{"compound": "rocksalt AgCl", "space_group": "Fm-3m, No. 225", "system": "+3% axial strain in the [001] direction", "observed": "unstrained AgCl (rock-salt, Fm-3m): band gap = 3.2 eV (300 K, indirect)", "method": "GW (G₀W₀@PBE)", "theoretical band gap [eV]": 2.1}
{"compound": "Y2ScGaN4", "space_group": "R3m, No. 160", "method": "DFT (LDA)", "theoretical band gap [eV]": 0.5}
{"compound": "Pb2ZrTiO6", "space_group": "I4mm, No. 107", "method": "DFT-PBEsol", "theoretical band gap [eV]": 2.2}
{"compound": "Na2TaNbO6", "space_group": "P4/mmm, No. 123", "method": "HSE06@PBE", "theoretical band gap [eV]": 3.6}
{"compound": "TlPbI3", "space_group": "Cmcm, No. 63", "system": "under +3% shear between [001] and [100]", "observed": "unstrained TlPbI3 (Cmcm): band gap = 2.3 eV", "method": "DFT (LDA)", "theoretical band gap [eV]": 2.0}
{"compound": "BaCaZr2O6", "space_group": "Fm-3m, No. 225", "method": "DFT (LDA)", "theoretical band gap [eV]": 3.2}
{"compound": "Mn2GaAlPb2", "space_group": "P4mm", "method": "SCAN", "theoretical band gap [eV]": 0.0}
{"compound": "wurtzite CdS", "space_group": "P63mc, No. 186", "system": "at 4 GPa", "observed": "CdS (P63mc) at ambient pressure: band gap = 2.4 eV (bulk)", "method": "DFT-PBE", "theoretical band gap [eV]": 1.3}
{"compound": "Sc2GaAlO6", "space_group": "R3, No. 146", "method": "GW (G₀W₀@PBE)", "theoretical band gap [eV]": 6.8}
{"compound": "γ-CuTi-type TiAg", "system": "at 3 GPa", "method": "DFT (LDA)", "theoretical band gap [eV]": 0.0}
{"compound": "CaCr4S8", "space_group": "R-3m, No. 166", "system": "AFM, alternating (10-10) planes", "method": "HSEsol", "theoretical band gap [eV]": 0.0}
{"compound": "1T-HfSe2", "space_group": "P-3m1, No. 164", "system": "-1% axial strain in the [11-20] direction", "observed": "unstrained HfSe2 (P-3m1): band gap = 1.1 eV", "method": "GW (G₀W₀@PBE)", "theoretical band gap [eV]": 0.8}
{"compound": "C15 ZrMn2", "method": "DFT-r2SCAN", "theoretical band gap [eV]": 0.0}
{"compound": "MgCdSTe", "space_group": "P3m1, No. 156", "method": "GW (G₀W₀@PBE)", "theoretical band gap [eV]": 1.6}
{"compound": "ordered Hf0.5Ti0.5S3", "system": "two-dimensional (2D) nanosheet", "method": "DFT (LDA)", "theoretical band gap [eV]": 0.4}
{"compound": "γ-InSe", "observed": "band gap = 1.26 eV (300 K, Photoluminescence)", "method": "HSE06@PBE", "theoretical band gap [eV]": 0.9}